First-principles data

CrTiHfN3 (P3m1), +1% biaxial strain in the (0001) plane | SevenNet-0 (machine-learned potential) | volume 10.3 Å³ per atom
Cd2TeSe (P-4m2), biaxial ε_∥ = -1.2%, (110) plane | Stillinger-Weber (force field) | volume 30.3 Å³ per atom
tantala (Cmmm), biaxial ε_∥ = +0.75%, (001) plane | revPBE | volume 14.5 Å³ per atom; vs experimental value: unstrained Ta2O5 (Pmmm): volume 12.73 Å³/atom (diffraction)
PtSnS4 (P2/m), biaxial ε_∥ = -1.5%, (001) plane | PBE+D3(BJ) | volume 19.6 Å³ per atom
CdAu3 (Pm-3m), 3 GPa | AM05 | volume 17.1 Å³ per atom; vs experimental value: CdAu3 (P4/mmm) at ambient pressure: volume 17.46 Å³/atom (diffraction)
Zn4Cu2AuPt (Pmmm) | PET-OMat-S (machine-learned potential) | volume 14.3 Å³ per atom
AlGaIn2S6 (Cm) | DFT (PBEsol) | volume 21.8 Å³ per atom
ZnMgSSe (P3m1) | r2SCAN meta-GGA | volume 22.7 Å³ per atom